First-principles data

## MgHgSi2As4 (I-4)
DFT (r2SCAN) results
atomic volume: 23.7 Å³/atom

## Zr2ZnSb3 (P-4m2)
DFT (r2SCAN) results
atomic volume: 22.6 Å³/atom

## La2ZnSi (P2_1/m)
DFT (r2SCAN) results
atomic volume: 26.9 Å³/atom

## Sc6TeSe3 (P2_1/m)
r2SCAN+rVV10 results
atomic volume: 22.1 Å³/atom

## In2Ga3As3S3 (Pmm2)
r2SCAN+rVV10 results
atomic volume: 24.5 Å³/atom

## Y36W5MoO72 (P-1)
DFT (r2SCAN) results
atomic volume: 13.5 Å³/atom

## Hf4CdIn10Al (P4mm)
r2SCAN+rVV10 results
atomic volume: 21.2 Å³/atom

## orthorhombic La2CoO4 (Cmce)
PBE0 results
atomic volume: 13.8 Å³/atom
lab value: volume 13.50 Å³/atom (diffraction)

## Ru63Pt (Fmm2)
DFT (r2SCAN) results
atomic volume: 13.5 Å³/atom

## VAl (Cmmm)
DFT (r2SCAN) results
atomic volume: 14.5 Å³/atom

## SrFe2AsP (I4mm)
DFT (r2SCAN) results
atomic volume: 18.9 Å³/atom

## Tm2Ni12As7 (P-6)
DFT (r2SCAN) results
atomic volume: 13.4 Å³/atom